Simulation summary

[r²SCAN+rVV10] CaZnP2O7 (space group P21): V/N = 13.2 Å^3/atom
[r2SCAN] SrNiSi (space group Pnma): V/N = 22.7 Å^3/atom
[PBE] CaEu2Pt2 (space group P-3m1): V/N = 30.3 Å^3/atom
[r²SCAN+rVV10] TlSe-type thallium indium disulfide: V/N = 25.3 Å^3/atom [expt.: TlInS2 (P63/mmc): volume = 23.63 Å³/atom (diffraction)]
[r2SCAN] CsPb4LaF12 (space group Cmmm): V/N = 18.1 Å^3/atom
[r²SCAN+D4] cadmium pyrophosphate (space group C2/m): V/N = 12.4 Å^3/atom [expt.: Cd2P2O7 (P-1): volume = 12.12 Å³/atom (292 K, diffraction)]
[r²SCAN+rVV10] Cs2SiSe3 (space group C2/m): V/N = 36.2 Å^3/atom
[r²SCAN+rVV10] CsCe2As3 (space group P-3m1): V/N = 31.2 Å^3/atom
[r2SCAN] LiOH·H2O (space group C2/m): V/N = 7.5 Å^3/atom [expt.: volume = 7.59 Å³/atom (diffraction)]
[r²SCAN+rVV10] Au2ZrCl6 (space group C2/m): V/N = 26.3 Å^3/atom
[PBE] LaY (space group P4/nmm): V/N = 34.9 Å^3/atom
[r2SCAN] Mg3Al2O6 (space group C2/m): V/N = 9.2 Å^3/atom